Q: What does PET-OMat-S (machine-learned potential) give for RhCo3 (Pm-3m)?
A: The formation energy per atom is 0.05 eV/atom.

Q: What does TPSS give for a 2D sheet of BiSbTe3 (uniaxially strained in-plane by -0.75%, normal to a shortest lattice vector)?
A: The calculated bandgap energy is 0.90 eV.

Q: What does DFT (PBEsol) give for monoclinic Ti3CuAl2 (P2/m, monoclinic) (+4.5% [001]/[010] shear strain)?
A: The density of states N(E) averaged over approximately EF ± 0.4 eV is 0.957 states/eV per atom, the total energy per atom referenced to zero strain is 6.208 meV per atom and the σ_shear is 2.918 GPa.

Q: What does DFT (LDA) give for orthorhombic PbSnO2S (Amm2, orthorhombic) (remark: doubtful)?
A: The density of states N(E) averaged over approximately EF ± 0.2 eV is 0.087 states/eV per atom.

Task: estimate the DFT (PBE) result for Y5Si3Ge (P63/mcm).
Answer: formation energy per atom -0.69 eV/atom

Q: What does DFT (PBEsol) give for monoclinic ordered NbAs0.5P0.5 (Cm, monoclinic) (under uniaxial strain of -1% in the [001] direction)?
A: The calculated bandgap energy is 0.00 eV.

Task: estimate the DFT (r2SCAN) result for hexagonal HfRhGe (P-62m, hexagonal) (under uniaxial strain of -2% in the [0001] direction).
Answer: mean atomic volume 16.2 Å³/atom

Task: estimate the DFT (PBE) result for YCo4Sb2 (P42/mnm).
Answer: lattice constant a 7.589 Å and c 3.971 Å

Task: estimate the DFT (LDA) result for PtCu2 (C2/m) (+3% biaxial strain in the (001) plane).
Answer: mean atomic volume 12.7 Å³/atom

Task: estimate the MACE-MPA-0 (machine-learned potential) result for rhombohedral BaPbH6 (R-3m, rhombohedral) (pressure: 16 GPa).
Answer: mean atomic volume 10.8 Å³/atom

Task: estimate the SevenNet-l3i5 (machine-learned potential) result for cubic TiIn3N4 (Pm-3m, cubic).
Answer: formation energy per atom -0.02 eV/atom

Q: What does PBE+D3(BJ) give for monoclinic TiZr2TaSe8 (C2/m, monoclinic) (+1.5% biaxial strain in (100), no Poisson relaxation)?
A: The nearest-neighbor distance averaged over all atoms is 2.638 Å, the d_min(Se–first shell) is 2.596 Å and the maximum first-shell bond length around selenium is 2.672 Å.

Q: What does DFT (r2SCAN) give for PbSi3Ge4 (Pm) (remark: doubtful: it includes the strain energy of another functional's geometry)?
A: The formation energy per atom is 0.18 eV/atom.

Measurements on VC (Fm-3m) at ambient pressure find a volume of 9.14 Å³/atom (diffraction).
Task: estimate the DFT (LDA) result for rock-salt VC (Fm-3m) (at 6 GPa).
Answer: mean atomic volume 8.5 Å³/atom

Q: What does DFT (PBE) give for rhombohedral HfCoGe2Si2 (R3m, rhombohedral) (-3% biaxial strain in (11-20), no Poisson relaxation)?
A: The density of states N(E) averaged over approximately EF ± 0.2 eV is 0.264 states/eV per atom and the mean in-plane stress σ∥ (positive = tensile) is -10.77 GPa.

Task: estimate the PBE+D3(BJ) result for Sb4STe5 (Pm) (+3% uniaxial strain along [001]).
Answer: lattice constant a 7.247 Å, lattice constant b 4.173 Å, c 10.48 Å, D_calc 6.237 g/cm3, nearest-neighbor distance averaged over all atoms 2.913 Å and d_min(Te–first shell) 2.973 Å

Q: What does DFT (r2SCAN) give for Zr4Hf3N7 (C2/m) (+2% biaxial strain in the (001) plane)?
A: The lattice constant a is 14.33 Å, the lattice constant b is 3.281 Å, the c is 7.824 Å, the D_calc is 9.766 g/cm3, the nearest-neighbor distance averaged over all atoms is 2.265 Å and the d_min(Hf–first shell) is 2.233 Å.

Q: What does DFT (LDA) give for hexagonal CsK2 (P6_3/mmc, hexagonal) ((0001) plane strained biaxially by -1%)?
A: The density of states N(E) averaged over approximately EF ± 0.4 eV is 0.836 states/eV per atom and the mean in-plane stress σ∥ (positive = tensile) is -0.082 GPa.

Q: What does DFT (PBEsol) give for tetragonal PaCl4 (I4_1/amd, tetragonal) (remark: without LO-TO splitting)?
A: The maximum zone-center phonon frequency (no LO-TO splitting) is 299 cm-1.

Task: estimate the DFT (LDA) result for a 2D sheet of TiSnS2Se2.
Answer: nearest-neighbor distance averaged over all atoms 2.479 Å, thickness between the outermost atoms 3.162 Å, lattice constant a 3.483 Å, lattice constant b 6.318 Å and mean Ti-site bond distance (CN = 6) 2.500 Å

In the lab, Ag0.5Au0.5 (alloy, Fm-3m) shows a formation enthalpy of -0.95 kcal/mol, or -0.0412 eV/atom (solid solution).
Task: estimate the DFT (PBE) result for rhombohedral AuAg (R-3m, rhombohedral).
Answer: formation energy per atom -0.05 eV/atom

Q: What does DFT (PBE) give for cubic Ca2OsH6 (Fm-3m, cubic) (+2% biaxial strain in (110), no Poisson relaxation) (remark: without LO-TO splitting)?
A: The maximum zone-center phonon frequency (no LO-TO splitting) is 1910 cm-1.

Task: estimate the DFT (PBE) result for rhombohedral LiOsO3 (R-3c, rhombohedral) ((10-10) plane strained biaxially by -1.5%).
Answer: density of states N(E) averaged over approximately EF ± 0.2 eV 0.507 states/eV per atom, total energy per atom referenced to zero strain 3.735 meV per atom and mean in-plane stress σ∥ (positive = tensile) -4.113 GPa

Q: What does DFT (PBE) give for TiVC2 (R-3m) (+1% biaxial strain in the (11-20) plane)?
A: The density of states N(E) averaged over approximately EF ± 0.2 eV is 0.436 states/eV per atom, the mean Fermi velocity ⟨vF⟩ is 3.938 10⁵ m/s, the total energy per atom referenced to zero strain is 3.538 meV per atom and the mean in-plane stress σ∥ (positive = tensile) is 5.899 GPa.